1. PdAcYSe<sub>2</sub>S (Cmcm, no. 63): r²SCAN atomic volume 23.7 Å3/atom
2. AcSbSiO6 (P312): r²SCAN atomic volume 13.2 Å3/atom
3. monoclinic NaFe(TeO₃)₂ (P2₁/c): r²SCAN atomic volume 13.2 Å3/atom [measured: NaFe(TeO3)2 (Pbca): volume = 13.78 Å³/atom (293 K, diffraction)]
4. PaKO<sub>3</sub> (Fd-3m, no. 227): r²SCAN atomic volume 18.7 Å3/atom
5. NiRb<sub>2</sub>P<sub>2</sub> (Immm, no. 71): r²SCAN atomic volume 26.9 Å3/atom
6. Fe<sub>3</sub>O<sub>3</sub>Br<sub>2</sub> (Immm, no. 71): r2SCAN+rVV10 atomic volume 15.9 Å3/atom
7. Rh<sub>2</sub>LaP<sub>2</sub> (I4/mmm, no. 139): r²SCAN atomic volume 17.8 Å3/atom
8. Al<sub>2</sub>NiCa (Cmcm, no. 63): r²SCAN atomic volume 18.6 Å3/atom
9. Na<sub>2</sub>KBO<sub>3</sub> (Pmmn, no. 59): r²SCAN atomic volume 13.2 Å3/atom [measured: volume = 13.45 Å³/atom (diffraction)]
10. Li2ZnGeO4 (I-42m): HSE06 atomic volume 10.7 Å3/atom
11. GdLaLiTe<sub>3</sub> (Cmcm, no. 63): PBE atomic volume 30.3 Å3/atom
12. TaAlO<sub>4</sub> (Cmmm, no. 65): r²SCAN atomic volume 10.3 Å3/atom [measured: TaAlO4 (C2/m): volume = 11.73 Å³/atom (diffraction)]
13. AgWF8 (P4/nmm): r2SCAN+U atomic volume 22.4 Å3/atom
14. Cu<sub>3</sub>YS<sub>3</sub> (R-3, no. 148): r2SCAN+D4 atomic volume 17.2 Å3/atom
15. Mn<sub>4</sub>CdSe<sub>5</sub> (I-4, no. 82): r2SCAN+rVV10 atomic volume 25.3 Å3/atom
16. Fe<sub>2</sub>(OH)<sub>2</sub>F<sub>4</sub>·3H<sub>2</sub>O (C2, no. 5): r2SCAN+U+rVV10 atomic volume 9.6 Å3/atom
17. LiBiF4 (I41/a): r²SCAN atomic volume 13.0 Å3/atom [measured: volume = 13.25 Å³/atom (diffraction)]
18. B4 MgO: r²SCAN atomic volume 11.8 Å3/atom [measured: MgO (Fm-3m): volume = 9.34 Å³/atom (diffraction)]
19. Sn<sub>2</sub>La (I4<sub>1</sub>/amd, no. 141): PBE atomic volume 29.4 Å3/atom
20. hexagonal DyPd₂B (P6₂22): PBE atomic volume 16.4 Å3/atom
21. CaCoGe3 (I4mm): r²SCAN atomic volume 17.8 Å3/atom
22. BeB2O4 (Pc): r²SCAN atomic volume 7.0 Å3/atom
23. orthorhombic TaAgO<sub>3</sub>: HSE06 atomic volume 12.2 Å3/atom [measured: TaAgO3 (R3c): volume = 12.10 Å³/atom (diffraction)]
24. CuVSe3 (Pnma): r2SCAN+D4 atomic volume 20.1 Å3/atom